Rb2HfO2(O2) (C2/c) by r2SCAN => calculated electronic band gap 4.03 eV
Ba2HfNb4O9 (P4/mmm) by r2SCAN => bulk modulus K 191 GPa
Ca2PbO4 (Pbam) by HSE06 => calculated minimum vertical gap between the valence and conduction bands 3.03 eV
Tc2AlGe3 (Amm2) by r2SCAN => formation energy -0.22 eV atom⁻¹
Sm2Zr2O5SeS (C2/m), oxygen-site nitrogen by r2SCAN, against HSE06's band edges (remark: 4f levels left out) => energy separation between the deepest defect level and the nearest band edge 0.35 eV, dopant acceptor level above the VBM 0.35 eV
Cs2KSc9Hf6N18 (P-31m) by r2SCAN => bulk modulus K 167 GPa
Ba2AlSbTe2 (Pnma) by HSE06 => calculated electronic band gap 0.92 eV
(110)-oriented LiNiAl2 surface (Fm-3m), non-spin-polarized by r2SCAN => E_vac − E_F 3.62 eV
W4CoSi2 (Cmmm) by r2SCAN => crystallographic density D_x 14.81 g/cm³, signed distance to the hull of all other phases (positive above) 130 meV atom⁻¹, atomisation energy per atom 6.67 eV atom⁻¹, total DOS at the Fermi energy 0.55 per eV per atom
Ga16BiAs15 (P-4m2) by a fit to the RPA's screening (on r2SCAN's bands) => inverse range of the dielectric screening 1.19 Å⁻¹
RuOsB2 (P-6m2) by r2SCAN => volume 10.2 Å3/atom
(010)-oriented copper metavanadate surface (Cmmm) by r2SCAN => E_surf 0.47 J/m²
CdGe11Se12 (Pmc2_1) by r2SCAN+rVV10 => magnetic moment 0.00 Bohr magnetons per atom
YTiSb (P4/nmm) by r2SCAN+rVV10 => maximum local moment m_max 0.89 μB, net magnetization 0.00 T, modulus of the electron spin polarization P(E_F) 0.00 %, energy of the lowest non-ferromagnetic order relative to the ferromagnetic state -8 meV per magnetic atom
BaHfSi3O9 (P-6c2) by r2SCAN => volume 14.2 Å3/atom; vs measured: volume = 14.20 Å³/atom (diffraction)
Sn9As6OS2 (Cm) by r2SCAN => crystallographic density D_x 5.98 g/cm³, signed distance to the hull of all other phases (positive above) 105 meV atom⁻¹, atomisation energy per atom 3.28 eV atom⁻¹, total DOS at the Fermi energy 0.08 per eV per atom